First-principles data

the Ga2AlN3(11-20) surface (P3m1, no. 156) (film 6.3 angstroms in thickness) was studied in PBE0@PBE, where its computed energy band gap equals 3.9 eV. Measurements on Ga2AlN3 (alloy, P63mc) find a band gap of 4.09 eV (film, photoluminescence peak). Within DFT (PBEsol), the hexagonal silver oxide(11-20) surface (P-3m1, no. 164) (film 6.2 angstroms in thickness) is found to have a computed energy band gap of 0.0 eV. Experiment gives bulk Ag2O (Pn-3m) a band gap of 1.46 eV.